First-principles data

| Crystal | Space group | Case | Theory | Remark | Result | experiment |
|---|---|---|---|---|---|---|
| Zn₂HfGeO₆ | R3 | - | DFT (PBE) | - | effective mass of electrons 0.30 m_0 | - |
| zinc oxide | - | (101̄0) surface, thickness t = 11.4 Å | DFT (PBEsol) | - | ionization potential 5.90 eV | ionisation energy = 7.82 eV ((10-10) face) |
| HfSe | P6̄m2 | - | rSCAN | - | near-Fermi-level density of states (DOS, window half-width ≈ 0.2 eV) 0.077 states/eV per atom | - |
| silicon | - | (111) surface, 9.4 Å thick hydrogen-passivated film | DFT (r2SCAN) | - | E_vac − E_CBM 3.62 eV | - |
| CrFeTe₂ | P3̄m1 | - | AM05 | doubtful: it includes the strain energy of another functional's geometry | formation energy per atom 0.03 eV per atom | - |
| Mg₃Zn₂HgO₆ | C2 | (100) surface, thickness t = 9.8 Å | r2SCAN+SOC | doubtful: it includes the strain energy of another functional's geometry | surface energy 1.21 J m⁻² | - |
| TeSe | C2 | (100) surface, thickness t = 22.3 Å | DFT (PBE) | - | E_vac − E_CBM 4.67 eV | - |
| In₂Al₃P₄As | R3m | (112̄0) surface, thickness t = 6.0 Å | PET-OMat-S+D3(BJ) (machine-learned potential) | - | surface energy 0.96 J m⁻² | - |
| beta-silicon nitride | P6₃/m | (0001) surface, thickness t = 7.2 Å | PBE+D3 | - | ionization potential 5.72 eV | - |
| Na₂TaNbO₆ | Fm3̄m | - | MACE-MPA-0+D3(BJ) (machine-learned potential) | - | νH 0.272; longitudinal sound speed in the polycrystalline material 7.665 km s⁻¹; transverse elastic wave velocity in the polycrystal 4.287 km s⁻¹; θD from elastic constants 611.1 K | - |
| wurtzite indium antimonide | P6₃mc | (101̄0) surface, thickness t = 12.0 Å | DFT (r2SCAN) | doubtful: it includes the strain energy of another functional's geometry | surface energy 0.39 J m⁻² | - |
| Sc₂Bi₂As₃I₃ | C2/m | - | PET-OMAD-S (machine-learned potential) | doubtful: it includes the strain energy of another functional's geometry | formation energy per atom -0.74 eV per atom | - |
| Cd₂Zn₃SeTe₄ | Cm | neutral vacancy on the Te sublattice (site 4 of 4), cell size N_atoms = 30 | DFT (PBEsol) | - | average displacement of first-nearest-neighbor atoms away from the defect site -0.062 Å; maximum host-atom displacement Δr_max 1.054 Å | - |
| In6Sn | C2/m | (100) surface, 11.2 Å film | DFT (PBEsol) | - | surface energy 0.51 J m⁻² | - |
| body-centered tetragonal indium | - | (001) surface, thickness t = 13.5 Å | DFT (PBEsol) | - | surface energy 0.47 J m⁻² | In (I4/mmm): mean surface energy = 0.63 J/m² (generally measured just below the melting point) |
| Hg2TeSe | P-4m2 | - | DFT (PBE) | doubtful: it includes the strain energy of another functional's geometry | energy relative to the composition-weighted average of HgTe and HgSe in their F4̄3m forms 10.63 meV/atom | - |